Calculated properties

## rhombohedral Al4C3 (R-3m), Cu substituting for Al (site 2 of 2), 1 in 16
WC results
computed largest gap near E_F: 1.800 eV
computed energy gap between occupied and unoccupied states: 0.000 eV
expt.: undoped Al4C3 (R-3m): band gap 3.0 eV (approximate value)

## SnSrTeO₆ (P312, trigonal), Nb at the Sn position, 1/6 substitution
HSE06 hybrid DFT results
computed largest gap near E_F: 3.497 eV
computed energy gap between occupied and unoccupied states: 0.852 eV
total magnetic moment per cell: 1 Bohr magnetons
largest atomic spin magnetic moment: 0.623 Bohr magnetons

## ZnGeN2 (I-42d), neutral N vacancy, 32-atom cell
GGA-PBEsol results
computed largest gap near E_F: 1.481 eV
computed energy gap between occupied and unoccupied states: 0.000 eV
expt.: undoped ZnGeN2 (beta-NaFeO2-type orthorhombic, Pna21): band gap 3.4 eV (powder, UV-vis diffuse reflectance)

## HgTl₂SiTe₄ (I4̄2m, tetragonal), neutral Si monovacancy, simulation box of 32 atoms
revPBE0 results
computed largest gap near E_F: 1.749 eV
computed energy gap between occupied and unoccupied states: 1.749 eV